DFT results

Co-Pt-Ni compound CoPt2Ni in #65 / PBEsol / total magnetic moment per atom 0.9 μB per atom
cubic SrRuO3 / LDA / total magnetic moment per atom 0.2 μB per atom; vs lab value: SrRuO3 (orthorhombic distorted perovskite (GdFeO3 type), Pnma): saturation moment per atom = 0.28 μB (high-field magnetization)
Fe-Co-Pd compound Fe2CoPd in #47, under biaxial strain of -1.5% in the (010) plane / PBEsol / total magnetic moment per atom 1.9 μB per atom
NiZnNBr in #160 / PBE+D3(BJ) (remark: not the ground state) / total magnetic moment per atom 0.5 μB per atom